## MgS (P6_3mc)
SevenNet-l3i5+D3(BJ) (machine-learned potential) results
lowest optical phonon at the zone centre (negative if imaginary): 44.29 cm⁻¹

## Sn2CGe (Cm)
PET-OMat-S (machine-learned potential) results
formation energy: 0.57 eV/atom

## TaNi3 (Pmmn)
MACE-MPA-0 (machine-learned potential) results
volume: 12.4 Å³/atom
experiment: volume 12.22 Å³/atom (diffraction)

## KIn2Cl3 (Immm)
DFT (LDA) results
remark: doubtful
hole mass (harmonic mean over directions): 0.544 m_e

## Ca3PF3 (Pm-3m)
DFT (LDA) results
hole mass (harmonic mean over directions): 0.476 m_e

## ordered In0.75Al0.25N (R3m)
DFT-HSE06 results
computed smallest direct gap: 1.027 eV

## Co2NiAg (P3m1), uniaxial strain ∥ [0001]: +1%
PET-OMat-S (machine-learned potential) results
energy relative to the unstrained cell: 0.859 meV/atom
uniaxial stress, positive in tension: 2.138 GPa

## NaAgTe (P4/nmm)
DFT-PBE results
elastic constant C13: 22.01 GPa
elastic constant C33: 44.61 GPa
elastic constant C44: 11.71 GPa
Poisson's ratio (Hill average): 0.324
longitudinal speed of sound in a polycrystal: 2.863 km/s
transverse speed of sound in a polycrystal: 1.460 km/s

## SnGeTe2 (Pmn21), -1.5% biaxial strain in the (010) plane
rVV10 results
longest distance from Te to its first shell of neighbours: 3.034 Å
strain normal to the (010) plane: 0.591 %

## YSbTe4 (P-6m2), at 4.5 GPa
DFT-r2SCAN results
density of states within about 0.2 eV of the Fermi level: 0.569 states/eV per atom

## Pb2SeTe (Pm), -1.5% biaxial strain in the (010) plane
DFT-r2SCAN results
longest distance from Se to its first shell of neighbours: 3.209 Å
strain normal to the (010) plane: 0.995 %

## Ni2GeSi (Pmm2), +2.4% uniaxial strain along [100], other dimensions held
DFT-PBE results
density of states within about 0.2 eV of the Fermi level: 0.329 states/eV per atom
mean Fermi velocity: 5.602 10⁵ m/s
energy relative to the unstrained cell: 3.807 meV/atom
uniaxial stress, positive in tension: 4.115 GPa